Simulation summary

compound & space group & case & experiment & functional & remark & result \\
\hline
Mo3Re2S7Te3 & Cm & neutral S-on-Re antisite (site 1 of 2), 30-atom cell, from the pure elements & - & rev-vdW-DF2 & doubtful: it includes the strain energy of another functional's geometry & formation energy 2.1 eV \\
M'-YTaO4 & P2/c & Se substituting for O (4-fold site), 3.12% Se & YTaO4 (P2/c): optical gap 5.1 eV (at an unstated temperature, from absorption and luminescence, on a powder) & HSE06 & - & calculated widest gap near the Fermi level 4.637 eV; calculated gap between filled and empty levels 4.637 eV \\
rhombohedral BaMg$_2$Au(11-20) & R3m, No. 160 & 4.8 Å slab & - & HISS & doubtful: it includes the strain energy of another functional's geometry & surface energy 0.5 J/m² \\
orthorhombic Pb$_3$O$_4$ & Pbam, No. 55 & Se-on-Pb substitution (Se$_{\mathrm{Pb}}$) (site 1 of 2), substituted fraction x = 1/12 & - & r2SCAN+rVV10 & - & substitution energy 1.6 eV \\
orthorhombic InGa$_7$P$_8$ & Amm2, No. 38 & - & - & HSE06 & - & calculated widest gap near the Fermi level 2.233 eV; calculated gap between filled and empty levels 2.233 eV \\
rhombohedral Pd$_2$CuSn$_4$(0001) & R-3m, No. 166 & 9.0 Å slab & - & HSE06 & - & density of states within about 0.2 eV of the Fermi level 0.507 states/eV per atom \\
tetragonal Li$_2$TlCl$_3$ & P-4m2, No. 115 & - & - & LDA & - & calculated band gap 3.5 eV \\
V2CGe & P63/mmc & (11-20) surface, 4.5 Å film & - & r2SCAN & - & work function 4.3 eV \\
monoclinic Fe$_2$Co$_3$Ni$_4$(001) & C2/m, No. 12 & 10.5 Å slab & - & HISS & doubtful: it includes the strain energy of another functional's geometry & surface energy 1.4 J/m² \\
orthorhombic CrIn$_2$Se$_2$S$_2$ & Imma, No. 74 & - & - & PBEsol & - & density of states within about 0.4 eV of the Fermi level 0.343 states/eV per atom; spin polarisation near the Fermi level -8.46 %; largest spin moment on one atom 2.824 μB; energy of mixing from CrIn2Se4 and CrIn2S4 in the Imma structure -0.800 meV/atom \\
monoclinic ZnCdSb$_2$Te$_4$Cl$_2$ & C2/m, No. 12 & - & - & HSE06 & - & density 5.359 g/cm³; mean distance to the nearest neighbour 2.757 Å; lattice constant a 14.75 Å; lattice constant b 4.123 Å; lattice constant c 10.23 Å; β of the conventional cell 92.56 ° \\
rhombohedral LaAlO$_3$ & - & Nb-on-Al substitution (Nb$_{\mathrm{Al}}$), substituted fraction x = 1/8 & - & r2SCAN-L & - & net spin moment of the cell 2 μB; largest spin moment on one atom 1.228 μB \\